Q: What does DFT (LDA) give for the (0001) β-tin nitride surface (5.2 Å film)?
A: The IP is 5.94 eV.
When Sn3N4 (Fd-3m) is measured, the ionisation energy is 5.9 eV (film).

Task: estimate the DFT-PBE result for Mg2AgCuAs2 (magnesium silver copper arsenide) [P-4m2].
Answer: formation energy from the elements -0.30 eV/atom

Task: estimate the DFT-r2SCAN result for a neutral Zn vacancy (site 1 of 2) in MgZnTe2 [R3m] (32-atom cell, from the pure elements).
Answer: defect formation energy 2.89 eV

Task: estimate the SevenNet-l3i5 (machine-learned potential) result for Sn substituting for Ga in GaAlAsSb [P3m1] (1 in 9).
Answer: substitution energy E_sub 0.44 eV

Q: What does optB88-vdW give for M'-yttrium tantalate?
A: The calculated largest E_g near the Fermi energy is 4.069 eV and the calculated HOMO-LUMO gap is 4.069 eV.
Experimentally, it has an optical gap of 5.1 eV (at an unstated temperature, from absorption and luminescence, on a powder).

Task: estimate the HSE06@PBE result for the (110) surface of zinc-blende GaAs [F-43m] (10.2 Å film).
Answer: calculated minimum vertical band gap 1.697 eV
In experiments on bulk GaAs (sphalerite, F-43m), the band gap is 1.43 eV (at Γ).

Task: estimate the DFT-HSE06 result for the (11-20) surface of B2NP [R3m] (8.7 Å film).
Answer: calculated minimum vertical band gap 1.942 eV

Task: estimate the DFT-PBEsol result for a neutral N vacancy (site 2 of 3) in HfTi4N5 [R-3m] (40-atom cell).
Answer: electronic DOS in a window of about ±0.4 eV centered on the Fermi energy 0.399 states/eV per atom

Q: What does DFT-PBE give for Ba7SrZn4S12 [Pm]?
A: The formation energy from the elements is -1.66 eV/atom.

Q: What does r2SCAN+D3(BJ) give for Sn2Pt2S7Se [Cm]?
A: The electron effective mass is 0.52 m₀.

Q: What does DFT-PBEsol give for the neutral N self-interstitial in CuAu-ordered AlGaN2 [P-4m2] (32-atom cell)?
A: The total magnetization of the cell is 1 Bohr magnetons and the largest local spin magnetic moment μ_spin is 0.297 Bohr magnetons.

Q: What does DFT-PBE give for the neutral S vacancy in KCrS2 (potassium chromium disulfide) [R-3m] (28-atom cell, from the pure elements)?
A: The defect formation energy is 3.10 eV.

Task: estimate the DFT-PBE result for the (010) surface of HfMoP2 [Imm2] (6.8 Å film).
Answer: avg. NN distance r_NN 2.505 Å, slab thickness between the outermost nuclei 5.603 Å and min. internuclear distance 2.393 Å

Task: estimate the DFT-PBE result for the (110) MgAgAs-type TiPtGe surface (8.5 Å film).
Answer: surface energy 1.88 J/m²

Q: What does DFT (LDA) give for the (10-10) surface of wurtzite CdTe [P63mc] (15.7 Å film)?
A: The electron affinity χ is 4.30 eV.
In experiments on CdTe (cubic, F-43m), the electron affinity is 4.28 eV.

Task: estimate the DFT (LDA) result for the (11-20) EuGe2-type calcium disilicide surface (7.7 Å film) (remark: doubtful: it includes the strain energy of another functional's geometry).
Answer: surface energy 1.04 J/m²

Q: What does PET-OMat-S (machine-learned potential) give for the (11-20) InAl4P3As2 surface [R3m] (4.0 Å film)?
A: The surface energy is 0.58 J/m².

Q: What does HSEsol give for WMoSe4 (tungsten molybdenum selenide) [C2/m]?
A: The calculated minimum vertical band gap is 1.772 eV.
In experiments on WMoSe4 (alloy, P63/mmc), the smallest direct gap is 1.56 eV (optical absorption at room temperature).

Q: What does PET-MAD-S 1.6 (machine-learned potential) give for BaCaGa4P4 (barium calcium gallium phosphide) [P-3m1]?
A: The lowest ω_opt(Γ) (< 0 if imaginary) is 56.61 cm⁻¹.

Q: What does DFT-PBE give for the (010) surface of PtNiSi2 (platinum nickel silicide) [Pmc2_1] (17.3 Å film) (remark: doubtful: it includes the strain energy of another functional's geometry)?
A: The surface energy is 2.07 J/m².

Q: What does DFT-PBEsol give for Cs2PdF6 (cesium palladium fluoride) [Fm-3m]?
A: The ε_∞ (isotropic average) is 2.385, the direction-averaged n(0) is 1.544 and the extraordinary minus ordinary refractive index is 0.000.

Task: estimate the DFT-r2SCAN result for SnSi3Ge3C [Cm].
Answer: mean atomic volume 19.8 A^3/atom

Task: estimate the MACE-MPA-0 (machine-learned potential) result for PbSnSe2 (lead tin selenide) [R-3m].
Answer: mean atomic volume 29.0 A^3/atom

Q: What does PBE+D3(BJ) give for CsK3Ag2Bi2 intermetallic [Pm]?
A: The alloy formation enthalpy from the Cmcm parent compounds K2AgBi and Cs2AgBi is 14.43 meV atom⁻¹.